First-principles data

compound, space group, system, method, remark, result, measured
PbSnO3(11-20) slab, No. 148, 10.9 Å film, HSE12s+SOC, -, calculated minimum vertical band gap 4.023 eV, "bulk PbSnO3 (Fd-3m): band gap 2.8 eV (powder, UV-vis diffuse reflectance)"
Ti3Mo4RuN8, No. 8, -, PBEsol, -, average DOS within approximately ±0.4 eV of the Fermi level 0.360 states/eV per atom, -
Ge5Si, No. 10, -, HSE06, -, calculated largest Eg near the Fermi energy 0.824 eV; calculated highest occupied to lowest unoccupied eigenvalue gap 0.824 eV, -
Ti3SiGe5, No. 5, -, HSE06, -, E_form -0.4 eV atom⁻¹, -
K2HOBr, P21/m, "(100) surface, 6.3 Å film", SCAN, -, ionization energy 4.7 eV, -
MgNi3PdAg4, No. 44, -, PBEsol, -, E_form 0.0 eV atom⁻¹, -
TaCoSi, No. 62, "germanium-on-silicon substitution, 1 in 8", PBEsol, -, average DOS within approximately ±0.4 eV of the Fermi level 0.469 states/eV per atom, -
FeCo5(10-10) slab, No. 164, 6.8 Å film, PBEsol, "doubtful: the cells may differ in a second way, such as a distortion that only some of them made, so their differences needn't come from the stated change", surface energy σ 2.6 J/m², -